Task: estimate the GGA-PBEsol result for wurtzite beryllium oxide (biaxial ε_∥ = +0.5%, (0001) plane) (remark: without LO-TO splitting).
Answer: highest Γ-point phonon frequency 865 cm⁻¹
Experiment gives unstrained BeO (bromellite, P63mc) a highest zone-centre phonon of 1097 cm⁻¹ (Raman).

Q: What does PET-OMat-S (machine-learned potential) give for Cs2Ge2Br3I3 (Cm) (remark: without LO-TO splitting)?
A: The highest Γ-point phonon frequency is 185 cm⁻¹.

Task: estimate the PET-MAD-S 1.6+D3(BJ) (machine-learned potential) result for SrTiO3 (STO) (R3m) (remark: without LO-TO splitting).
Answer: highest Γ-point phonon frequency 535 cm⁻¹
In the lab, SrTiO3 (cubic perovskite, Pm-3m) shows a highest zone-centre phonon of 546.1 cm⁻¹ (single crystal, 300 K, FTIR reflectivity).

Q: What does GGA-PBE give for Hg2SeTe (P-4m2) (-1.5% uniaxial strain along [001]) (remark: without LO-TO splitting)?
A: The highest Γ-point phonon frequency is 138 cm⁻¹.

Q: What does GGA-PBEsol give for SiC7 (P-43m) (biaxial ε_∥ = +1.6%, (001) plane) (remark: without LO-TO splitting)?
A: The highest Γ-point phonon frequency is 1195 cm⁻¹.

Task: estimate the SevenNet-0 (machine-learned potential) result for Pb2ZrRuO6 (lead zirconium ruthenium oxide) (Pmm2) (remark: without LO-TO splitting).
Answer: highest Γ-point phonon frequency 666 cm⁻¹

Task: estimate the PET-OMAD-S (machine-learned potential) result for Ge3Si (R3m) (-1% biaxial strain in the (10-10) plane) (remark: without LO-TO splitting).
Answer: highest Γ-point phonon frequency 393 cm⁻¹

Task: estimate the GGA-PBEsol result for NaBeSb (sodium beryllium antimonide) (P63/mmc) (biaxial ε_∥ = -2.4%, (0001) plane) (remark: without LO-TO splitting).
Answer: highest Γ-point phonon frequency 589 cm⁻¹